BiTeO3F (space group P21)
functional: r²SCAN+D4
remark: without LO-TO splitting
top zone-centre optical mode: 762 1/cm

CdCs6Te4 (space group P63mc, hexagonal)
functional: r²SCAN+rVV10
remark: without LO-TO splitting
top zone-centre optical mode: 122 1/cm

rhombohedral double perovskite lead scandium tantalum oxide
functional: r2SCAN
remark: without LO-TO splitting
top zone-centre optical mode: 818 1/cm
experiment: Pb2ScTaO6 (Fm-3m): highest zone-centre phonon = 823 cm⁻¹ (single crystal, Raman scattering)

PbSn(AsO4)2 (space group C2/m)
functional: r2SCAN
remark: without LO-TO splitting
top zone-centre optical mode: 923 1/cm

SrS4O13 (space group P1)
functional: r²SCAN+rVV10
remark: without LO-TO splitting
top zone-centre optical mode: 1468 1/cm

Na2GaAlSi2O8 (space group P-4)
functional: r2SCAN
remark: without LO-TO splitting
top zone-centre optical mode: 1043 1/cm

Ag2TaVO6 (space group Pmc21)
functional: r2SCAN
remark: without LO-TO splitting
top zone-centre optical mode: 909 1/cm

trigonal yttrium oxide sulfide
functional: r2SCAN
remark: without LO-TO splitting
top zone-centre optical mode: 469 1/cm

Na4Ba5W7O28 (space group P-4)
functional: r2SCAN
remark: without LO-TO splitting
top zone-centre optical mode: 939 1/cm

BaNdO4B (space group P-6m2, hexagonal)
functional: r2SCAN
remark: without LO-TO splitting
top zone-centre optical mode: 1297 1/cm

hexagonal GeSb2Te4 (space group R-3m)
functional: r²SCAN+rVV10
remark: without LO-TO splitting
top zone-centre optical mode: 173 1/cm
experiment: GeSb2Te4 (alloy, R-3m): highest zone-centre phonon = 172.5 cm⁻¹ (film, Raman scattering at 633 nm)

soda ash (Na2CO3) (space group C2/c, monoclinic)
functional: r2SCAN
remark: without LO-TO splitting
top zone-centre optical mode: 1453 1/cm
experiment: Na2CO3 (C2/m): highest zone-centre phonon = 1425 cm⁻¹ (film, 80 K, infrared absorption)

ScCuSe2 (space group C2/m, monoclinic)
functional: r2SCAN
remark: without LO-TO splitting
top zone-centre optical mode: 268 1/cm

PtPbO2 (space group Imma, orthorhombic)
functional: r2SCAN
remark: without LO-TO splitting
top zone-centre optical mode: 596 1/cm

LaTeCl (space group P4/nmm, tetragonal)
functional: r2SCAN
remark: without LO-TO splitting
top zone-centre optical mode: 234 1/cm

AlCdSbTe (space group R3m, rhombohedral)
functional: r2SCAN
remark: without LO-TO splitting
top zone-centre optical mode: 302 1/cm